Formula & Symmetry & System & Functional & Remark & Result & measured \\
\hline
GeRuSm & #129 & - & PET-OMat-S (machine-learned potential) & - & volume 20.9 Å³ per atom & GeRuSm (Pnma): volume 19.11 Å³/atom (diffraction) \\
Ga$_{3}$LaRu$_{2}$ & #191 & neutral vacancy on the La sublattice, 36-atom supercell, elemental reference states & hybrid DFT (HSE06) & doubtful: it includes the strain energy of another functional's geometry & formation energy 3.82 eV & - \\